| crystal | space group | system | theory | remark | result | measured |
|---|---|---|---|---|---|---|
| Pd4SiGe | Imma | - | PET-OMat-S (machine-learned potential) | - | bulk modulus 153 GPa | - |
| Zn2SnGeP4 | I-4 | - | hybrid DFT (HSE06) | - | theoretical smallest direct gap 2.014 eV | - |
| InGaNAs | Pmn2_1 | - | optPBE-vdW | - | formation energy -0.11 eV/atom | - |
| Mg2BiN3 (magnesium bismuth nitride) | Cmc2_1 | - | DFT (PBEsol) | doubtful | mean electronic relative permittivity 7.853; long-wavelength refractive index (mean over directions) 2.802 | - |
| Cu2CoSiSe4 | Fmm2 | - | DFT (PBEsol) | - | density of states within about 0.4 eV of the Fermi level 0.462 states/eV per atom; largest spin moment on one atom 1.907 μB | - |
| MnCo2Ge (manganese cobalt germanide) | Fm-3m | ε_[111] = -0.8%, uniaxial | OFR2 | - | density of states within about 0.2 eV of the Fermi level 0.315 states/eV per atom; mean Fermi velocity 5.150 10⁵ m/s; spin polarisation near the Fermi level 97.78 %; largest spin moment on one atom 3.072 μB; energy relative to the unstrained cell 1.014 meV/atom; uniaxial stress, positive in tension -3.025 GPa | unstrained MnCo2Ge (Fm-3m): ordered moment = 3.25 μB (for Mn, XMCD) |
| WNb3SSe7 | P3m1 | - | GFN1-xTB (tight binding) | doubtful: it relaxed to a cell whose proportions differ from the given one's by over 8% | volume 17.8 Å³/atom | - |
| BaPbHf2O6 (barium lead hafnium oxide) | Imm2 | - | DFT (PBEsol) | - | formation energy -3.00 eV/atom | - |
| Y4Sn2N | I4/mmm | - | PET-OMAD-S (machine-learned potential) | - | formation energy -1.13 eV/atom | - |
| YAl3O6 (yttrium aluminum oxide) | R3 | ε_[0001] = +1.5%, uniaxial | DFT (PBEsol) | - | static dielectric constant 14.0 | - |
| AlSnSe3 | P-31m | - | rMS-RPBEl | doubtful: it includes the strain energy of another functional's geometry | formation energy -0.44 eV/atom | - |
| BeCu2GeTeSe3 | P1 | - | DFT (PBEsol) | - | transverse speed of sound in a polycrystal 2.416 km/s; elastic Debye temperature 290.6 K | - |